DFT results

According to PET-OMAD-S (machine-learned potential), Ba2Ag4Sn3P (P-4m2, #115) has a minimum optical phonon frequency ω_min at the Γ point (imaginary modes negative) of 16.64 cm⁻¹.
At the DFT (r2SCAN) level, IrN2 (P21/c) (-2.25% biaxial strain in the (100) plane) (remark: doubtful) shows a mh* (harmonic average over directions) of 0.419 m_0.
At the DFT (LDA) level, GeSe2 (P41212, #92) shows a theoretical direct band gap of 1.037 eV. In experiments on GeSe2 (P21/c), the band gap is 2.5 eV (crystalline).
At the DFT (LDA) level, WF4 (I4/mmm, #139) shows a volume of 11.4 A^3/atom.
At the TPSS level, HgPb3Se2Te2 (Cmmm, #65) ((010)-plane biaxial strain: +2.4%) shows an average in-plane stress (σxx + σyy)/2 (tensile > 0) of 2.490 GPa.
At the MACE-MPA-0 (machine-learned potential) level, In5GaSb3As3 (Cm) (remark: without LO-TO splitting) shows a maximum zone-center phonon frequency (no LO-TO splitting) of 204 cm⁻¹.
At the vdW-DF-cx level, Ni (Fm-3m) (+0.75% uniaxial strain along [111]) shows a total magnetic moment per atom of 0.62 μ_B/atom. As measured, unstrained Ni (Fm-3m) has a saturation moment per atom of 0.62 μB (experimental value quoted from the CRC Handbook).
According to rMS-RPBEl, Au3InSbBi (P21/m, #11) (remark: doubtful: it includes the strain energy of another functional's geometry) has a formation energy per atom of -0.09 eV atom⁻¹.
At the PET-OMat-S (machine-learned potential) level, Sc3As2Se (P63/mmc) shows a formation energy per atom of -1.49 eV atom⁻¹.
At the PET-OMat-S (machine-learned potential) level, V8Cr (I4/mmm) shows a volume of 13.2 A^3/atom.
According to DFT (PBEsol), ordered Sc0.75In0.25N (C2/c, #15) ((001)-plane biaxial strain: +3%) has a CBM effective mass of 0.41 m_0.
At the DFT (PBEsol) level, Ba2Pd3O5 (Cmmm, #65) shows a density of states N(E) averaged over approximately EF ± 0.2 eV of 0.610 states/eV per atom.
At the SevenNet-l3i5 (machine-learned potential) level, BaSrHf2O6 (P4/mmm, #123) shows a formation energy per atom of -3.38 eV atom⁻¹.
According to DFT (PBEsol), NbW7 (P4/mmm, #123) (pressurized to 4 GPa) has a density of states N(E) averaged over approximately EF ± 0.2 eV of 0.373 states/eV per atom.
At the DFT (PBEsol) level, Pt4CoNi5 (P4/mmm) shows a density ρ of 15.18 g/cc, an average nearest-neighbor distance of 2.550 Å, a lattice parameter along the a axis of 2.658 Å, a unit-cell edge length c of 17.53 Å and a mean bond length between the Co site and its 12 nearest neighbours of 2.505 Å.
According to DFT (PBEsol), Hg7Ag2 (P-31m) has a volume of 21.1 A^3/atom.